Simulation summary

1. SrPb2V6O18 [R3m]: PBE+U largest atomic spin magnetic moment 0.000 μ_B
2. pyrophanite (manganese titanate) [R-3, rhombohedral]: DFT (LDA) (remark: not the ground state) largest atomic spin magnetic moment 3.922 μ_B; vs expt.: ordered moment 4.55 μB (trigonal, for Mn, 4.2 K)
3. Cs2Rb3Fe3O6 [I-42d]: DFT-r2SCAN largest atomic spin magnetic moment 3.830 μ_B
4. CrIrSi [Pnma, orthorhombic]: DFT-PBE largest atomic spin magnetic moment 2.740 μ_B
5. K3CrF7 [P4/mbm, tetragonal], -1.5% [100] uniaxial strain: revPBE largest atomic spin magnetic moment 1.852 μ_B
6. Cr2SbO5 [I41/amd]: DFT-r2SCAN largest atomic spin magnetic moment 3.130 μ_B
7. chromium(III) chloride, 2D sheet, in the unit cell of CrBr3: DFT-PBE largest atomic spin magnetic moment 2.919 μ_B
8. LaCo3B4O12 [C2, monoclinic]: DFT-r2SCAN largest atomic spin magnetic moment 3.110 μ_B
9. lithium iron phosphate [Pnma, orthorhombic]: LDA+U (remark: not the ground state) largest atomic spin magnetic moment 3.612 μ_B; vs expt.: ordered moment 3.93 μB (olivine, single crystal, for Fe, 10 K, single-crystal neutron diffraction)
10. SrYNi2O5 [P4/mmm]: DFT-r2SCAN largest atomic spin magnetic moment 1.320 μ_B
11. Mg4VN4 [P-43m], spins alternating (001) planes: DFT-PBEsol largest atomic spin magnetic moment 0.840 μ_B, energy difference E − EFM (reference initialized as FM) 50.17 meV per V atom
12. 2H-barium manganite [P63/mmc, hexagonal]: DFT-PBEsol (remark: not the ground state) largest atomic spin magnetic moment 2.686 μ_B; vs expt.: ordered moment 1.31 μB (for Mn, 1.7 K, neutron powder diffraction)
13. MgMnW2O8 [C2/m, monoclinic]: PBE+U largest atomic spin magnetic moment 4.610 μ_B
14. GdRh4Sn2Ge4 [I-42m, tetragonal]: PBE+U largest atomic spin magnetic moment 6.910 μ_B
15. NbV [Pm-3m, cubic], in the unit cell of NbW: DFT (LDA) (remark: doubtful) largest atomic spin magnetic moment 0.000 μ_B
16. Na6CrP4 [P63mc, hexagonal]: DFT-PBE largest atomic spin magnetic moment 0.000 μ_B
17. Rb6V2O7 [P21/c]: PBE+U largest atomic spin magnetic moment 0.940 μ_B
18. MnZnHf2O6 [R3, rhombohedral], in the unit cell of MnZnTi2O6: DFT-PBE largest atomic spin magnetic moment 4.378 μ_B
19. GdNi2Ge [P63/mmc]: PBE+U largest atomic spin magnetic moment 6.940 μ_B
20. Zn3Cu5O8 [P4mm, tetragonal]: DFT-HSE06 largest atomic spin magnetic moment 0.745 μ_B
21. Rh3Co2B2C2 [P63/mmc, hexagonal]: DFT-PBE largest atomic spin magnetic moment 0.000 μ_B
22. RbCoFeF6 [C2/m, monoclinic]: DFT-r2SCAN largest atomic spin magnetic moment 4.250 μ_B
23. RbInVO4 [Imm2, orthorhombic]: PBE+U largest atomic spin magnetic moment 0.940 μ_B
24. LiSrTiH6 [F-43m], -2% uniaxial strain along [111]: DFT-PBEsol largest atomic spin magnetic moment 0.641 μ_B, E_strained − E_unstrained 0.681 meV/atom, stress along the uniaxial loading direction (positive for tension) -0.653 GPa